Simulation summary

With r2SCAN+rVV10, we obtain for CrPSe4 [C2/m, No. 12] a hydrostatic pressure coefficient of the energy gap of -33.6 meV/GPa, a calculated band gap volume deformation potential of 0.82 eV, a calculated volume deformation potential of the minimum direct band gap of 0.82 eV, a normalized volume derivative of the magnetic moment, (V/M)(dM/dV) of 0.17 and a bulk modulus B of 24.5 GPa.
With r2SCAN+rVV10, we obtain for C22H28Cl6O9 [R3m, No. 160] a hydrostatic pressure coefficient of the energy gap of -42.8 meV/GPa, a calculated band gap volume deformation potential of 0.62 eV, a calculated volume deformation potential of the minimum direct band gap of 0.46 eV and a bulk modulus B of 14.5 GPa.
Calculations on Sr2Cu2TeSeF2 [P4mm, No. 99] with r²SCAN yield a hydrostatic pressure coefficient of the energy gap of 73.2 meV/GPa, a calculated band gap volume deformation potential of -4.45 eV, a calculated volume deformation potential of the minimum direct band gap of -4.45 eV and a bulk modulus B of 60.8 GPa.
With r²SCAN, we obtain for Ca3MoO6 [P21/c, No. 14] a hydrostatic pressure coefficient of the energy gap of 11.1 meV/GPa, a calculated band gap volume deformation potential of -1.45 eV, a calculated volume deformation potential of the minimum direct band gap of -0.77 eV and a bulk modulus B of 130 GPa.
Calculations on SrPd2S4 [P21/m, No. 11] with r²SCAN yield a hydrostatic pressure coefficient of the energy gap of 1.5 meV/GPa, a calculated band gap volume deformation potential of -0.08 eV and a bulk modulus B of 54.5 GPa.
Calculations on CsNdNb2O7 [P4/mmm, No. 123] with r²SCAN (remark: 4f levels left out) yield a hydrostatic pressure coefficient of the energy gap of 7.8 meV/GPa, a calculated band gap volume deformation potential of -0.61 eV, a calculated volume deformation potential of the minimum direct band gap of -0.13 eV and a bulk modulus B of 77.2 GPa.
With r²SCAN, we obtain for CaCoN [P42/mmc, No. 131] a hydrostatic pressure coefficient of the energy gap of -30.8 meV/GPa, a calculated band gap volume deformation potential of 3.22 eV, a calculated volume deformation potential of the minimum direct band gap of 3.22 eV, a normalized volume derivative of the magnetic moment, (V/M)(dM/dV) of 0.65 and a bulk modulus B of 105 GPa.
With r2SCAN+rVV10, we obtain for La3Te4Br [Pnma, No. 62] a hydrostatic pressure coefficient of the energy gap of -52.2 meV/GPa, a calculated band gap volume deformation potential of 2.95 eV, a calculated volume deformation potential of the minimum direct band gap of 2.95 eV and a bulk modulus B of 56.5 GPa.
Calculations on T2-MgAl2C2 with r²SCAN yield a hydrostatic pressure coefficient of the energy gap of 5.8 meV/GPa, a calculated band gap volume deformation potential of -0.81 eV, a calculated volume deformation potential of the minimum direct band gap of -1.59 eV and a bulk modulus B of 140 GPa.
Calculations on CaAuScTe3 [P21/m, No. 11] with r2SCAN+rVV10 yield a hydrostatic pressure coefficient of the energy gap of -49.4 meV/GPa, a calculated band gap volume deformation potential of 2.23 eV, a calculated volume deformation potential of the minimum direct band gap of 2.77 eV and a bulk modulus B of 45.2 GPa.
Calculations on Ba2Mg12Ge7 [P-3, No. 147] with r²SCAN yield a hydrostatic pressure coefficient of the energy gap of -1.2 meV/GPa, a calculated band gap volume deformation potential of 0.06 eV, a calculated volume deformation potential of the minimum direct band gap of 0.59 eV and a bulk modulus B of 50.6 GPa.
Calculations on CaAl2SiO6 [Cc, No. 9] with r²SCAN yield a hydrostatic pressure coefficient of the energy gap of 52.9 meV/GPa, a calculated band gap volume deformation potential of -7.70 eV, a calculated volume deformation potential of the minimum direct band gap of -7.77 eV and a bulk modulus B of 146 GPa.
With r²SCAN, we obtain for ZrCuSiAs-type LaZnAsO [P4/nmm, No. 129] a hydrostatic pressure coefficient of the energy gap of -16.7 meV/GPa, a calculated band gap volume deformation potential of 1.22 eV, a calculated volume deformation potential of the minimum direct band gap of 1.22 eV and a bulk modulus B of 73.2 GPa.
Calculations on C-type scandium(III) oxide with r²SCAN yield a hydrostatic pressure coefficient of the energy gap of 8.5 meV/GPa, a calculated band gap volume deformation potential of -1.55 eV, a calculated volume deformation potential of the minimum direct band gap of -1.55 eV and a bulk modulus B of 182 GPa. Measurements on it find a bulk modulus of 189 GPa (powder, equation of state).
Calculations on Sr6MgW4O18 [P1, No. 1] with r2SCAN+U yield a hydrostatic pressure coefficient of the energy gap of -15.6 meV/GPa, a calculated band gap volume deformation potential of 1.33 eV, a calculated volume deformation potential of the minimum direct band gap of 1.57 eV, a normalized volume derivative of the magnetic moment, (V/M)(dM/dV) of 0.10 and a bulk modulus B of 85.3 GPa.
Calculations on NaLiNi(PO4)F [P21/c] with r2SCAN+U yield a hydrostatic pressure coefficient of the energy gap of 11.2 meV/GPa, a calculated band gap volume deformation potential of -1.07 eV, a calculated volume deformation potential of the minimum direct band gap of -2.38 eV, a normalized volume derivative of the magnetic moment, (V/M)(dM/dV) of -0.01 and a bulk modulus B of 95.9 GPa.